DFT results

Calculations on Si2Sr (space group P-3m1) with PBEsol yield a formation energy of -0.41 eV per atom. As measured, Si2Sr (I41/amd) has a formation enthalpy of -120.9 kJ/mol (298 K, Knudsen effusion mass spectrometry and weight loss).